{"compound": "trigonal TiZrHfSe6", "space_group": "P3m1, No. 156", "method": "MACE-MPA-0 (machine-learned potential)", "volume [A^3/atom]": 21.4}
{"compound": "4H-germanium", "system": "ε_biax = +1% in the (0001) plane", "method": "Tersoff (force field)", "volume [A^3/atom]": 23.0, "measured": "unstrained Ge (Fd-3m): volume 22.64 Å³/atom (298 K, diffraction)"}
{"compound": "trigonal cadmium fluoride", "space_group": "P3121, No. 152", "method": "r2SCAN0", "calculated lowest direct band-gap energy E_dir [eV]": 5.631, "measured": "CdF2 (Fm-3m): smallest direct gap 8.7 eV"}
{"compound": "orthorhombic TaYBa2F12", "space_group": "C222, No. 21", "system": "uniaxial [010] strain of +2%", "method": "GGA-PBEsol", "distance from barium to the furthest atom in its first coordination sphere [angstrom]": 3.092, "mean transverse normal strain [%]": -1.021}
{"compound": "SnZn3O4", "space_group": "P3m1", "system": "at 2 GPa", "method": "GGA-PBEsol", "length of lattice vector a [angstrom]": 3.257, "c lattice constant [angstrom]": 11.32, "crystallographic density Dx [g/cc]": 6.050, "average nearest-neighbour interatomic distance [angstrom]": 1.998, "min. O–1NN distance [angstrom]": 1.954, "distance from oxygen to the furthest atom in its first coordination sphere [angstrom]": 2.247}
{"compound": "CsNaF2", "space_group": "R-3m", "system": "+1.5% biaxial strain in the (0001) plane, other dimensions held", "method": "PET-OMAD-S+D3(BJ) (machine-learned potential)", "E_strain [meV/atom]": 1.967, "average in-plane stress (tensile positive) [GPa]": 1.120}
{"compound": "tetragonal AsNbS4", "space_group": "I-4, No. 82", "method": "GGA-PBEsol", "E_form [eV per atom]": -0.33}
{"compound": "inverse perovskite strontium lithium hydride", "space_group": "Pm-3m, No. 221", "method": "HSE06@PBE", "calculated energy band gap [eV]": 2.87}
{"compound": "rhombohedral ordered In0.5Ga0.25Al0.25Sb", "space_group": "R3m, No. 160", "system": "uniaxial [11-20] strain of -1%", "method": "DFT-LDA", "E_strain [meV/atom]": 0.653, "uniaxial tensile stress (negative in compression) [GPa]": -0.697}
{"compound": "Ga2SeS", "system": "sheet, +4% biaxial strain in its plane", "method": "GGA-PBE", "remark": "doubtful", "electron affinity χ [eV]": 4.52}
{"compound": "hexagonal Mo2Zr2C3Si", "space_group": "P63mc, No. 186", "system": "uniaxial [1-100] strain of +1.5%", "method": "r2SCAN meta-GGA", "mean transverse normal strain [%]": -0.422}
{"compound": "Ca2ScPO6", "space_group": "I4/m", "method": "GGA-PBEsol", "calculated lowest direct band-gap energy E_dir [eV]": 4.210}
{"compound": "monoclinic ordered Hf0.5Zr0.5Ta1.5Nb0.5C3", "space_group": "Cm, No. 8", "method": "optB88-vdW", "near-Fermi-level density of states (DOS, window half-width ≈ 0.4 eV) [states/eV per atom]": 0.302}
{"compound": "hexagonal LaB2", "space_group": "P6/mmm, No. 191", "method": "optB88-vdW", "remark": "without LO-TO splitting", "highest-frequency Γ mode without LO–TO splitting [cm-1]": 589}
{"compound": "tetragonal Zn2HgNi", "space_group": "P4/mmm, No. 123", "method": "PET-OMat-S (machine-learned potential)", "remark": "without LO-TO splitting", "highest-frequency Γ mode without LO–TO splitting [cm-1]": 206}
{"compound": "bismuth(III) selenide", "system": "2D sheet", "method": "HSE06@PBE", "valence band maximum below the vacuum level [eV]": 6.30}
{"compound": "trigonal ordered HfS0.5Se1.5", "space_group": "P3m1, No. 156", "system": "ε_biax = -1% in the (0001) plane", "method": "MACE-MPA-0+D3(BJ) (machine-learned potential)", "volume [A^3/atom]": 22.9}
{"compound": "tetragonal GaAuGeSe4", "space_group": "I-4, No. 82", "system": "+2.25% [001]/[100] shear strain", "method": "GGA-PBE", "average nearest-neighbour interatomic distance [angstrom]": 2.457, "min. Ga–1NN distance [angstrom]": 2.464, "distance from gallium to the furthest atom in its first coordination sphere [angstrom]": 2.478}
{"compound": "alpha-sodium disulfide", "space_group": "P-62m, No. 189", "method": "GGA-PBE", "crystallographic density Dx [g/cc]": 1.999, "average nearest-neighbour interatomic distance [angstrom]": 2.523, "length of lattice vector a [angstrom]": 7.671, "c lattice constant [angstrom]": 5.383, "minimum distance from Na to any other atom [angstrom]": 2.860, "measured": "density 2.01 g/cm³ (α, Na2O2 type), a = 7.629, c = 5.394 Å (α, Na2O2 type, X-ray diffraction)"}
{"compound": "rammelsbergite (nickel diarsenide)", "method": "DFT-LDA", "volume [A^3/atom]": 15.8, "measured": "volume 16.29 Å³/atom (diffraction)"}
{"compound": "tetragonal Cu2SiO4", "space_group": "I-42m, No. 121", "method": "PBE+U", "near-Fermi-level density of states (DOS, window half-width ≈ 0.2 eV) [states/eV per atom]": 0.401}
{"compound": "orthorhombic TaAlLiP3", "space_group": "Ama2, No. 40", "system": "+1.5% [001]/[010] shear strain", "method": "r2SCAN meta-GGA", "near-Fermi-level density of states (DOS, window half-width ≈ 0.4 eV) [states/eV per atom]": 0.259}
{"compound": "tetragonal TiPbCu2O4", "space_group": "I-4m2, No. 119", "method": "MACE-MPA-0 (machine-learned potential)", "volume [A^3/atom]": 13.2}
{"compound": "hexagonal VMo3S8", "space_group": "P-6m2, No. 187", "method": "LDA (VWN)", "near-Fermi-level density of states (DOS, window half-width ≈ 0.4 eV) [states/eV per atom]": 0.210, "max. atomic spin moment ms [μ_B]": 0.001}